Computed values

[MS2] 3R-MoSe₂ (R3m, #160), Cl-on-Se substitution (ClSe) (site 1 of 2), doped with 12.5% chlorine and biaxially strained by -0.75% in the (0001) plane: computed maximum gap around the Fermi energy = 0.655 eV, computed energy gap between occupied and unoccupied states = 0.000 eV; vs experiment: MoSe2 (3-layer polytype, R3m): optical gap 1.51 eV (nanostructure, 2 layers, photoluminescence)
[LDA] SnGeSSe (R3m, #160), (112̄0) slab, 4.0 Å thick layer: E_vac − E_CBM = 3.94 eV
[PBE+D3(BJ)] CuBr₂ (C2/m, #12): density of states within about 0.2 eV of the Fermi energy = 0.661 states/eV per atom, mean magnitude of the group velocity on the Fermi surface = 3.550 10⁵ m/s
[PBEsol] CuAu-ordered Ga₀.₅Al₀.₅N (P4̄m2, #115), neutral vacant Ga site (VGa), vs. pure elements, 32 atoms/cell: formation energy E_f = 7.62 eV
[PBEsol] MoSiC₂ (P4̄m2, #115): density of states within about 0.4 eV of the Fermi energy = 0.652 states/eV per atom
[rev-vdW-DF2] Mo2SSe2Te (P3m1), neutral Mo-on-Se antisite (site 2 of 2), 24-atom cell: average outward relaxation of the first-neighbor shell around the defect = -0.086 Å, max. displacement of host atoms = 0.087 Å
[PBEsol] TiSi, (100) surface slab, ~11 Å thick, outermost Ti replaced by Nb: E_vac − EF = 3.86 eV
[PBEsol] orthorhombic YMnO₃ (Pnma, #62), (1 0 0) slab, 11.2 Å thick layer: computed E_gap = 0.00 eV; vs experiment: bulk YMnO3 (hexagonal, P63cm): optical gap 1.28 eV (single crystal, 298 K, absorption edge)
[PBEsol] ordered SnS₁.₅Se₀.₅ (Imm2, #44), Cl-on-Se substitution (ClSe), substitution level 1/4: substitution energy = -0.70 eV
[optB88-vdW] Li₃Ag (Fm3̄m, #225), neutral vacant Ag site (VAg), supercell of 32 atoms: density of states within about 0.4 eV of the Fermi energy = 0.351 states/eV per atom
[AM05] Zr2AlN (P63/mmc), (10-10) surface, 8.4 Å film: E_vac − EF = 3.30 eV
[PBEsol+D3(BJ)] cubic SrF₂, (1 1 1) slab, 6.7 Å thick layer: ionization potential = 7.36 eV; vs experiment: SrF2 (Fm-3m): ionisation energy 10.96 eV (printed as work function, Fermi energy plus half the gap)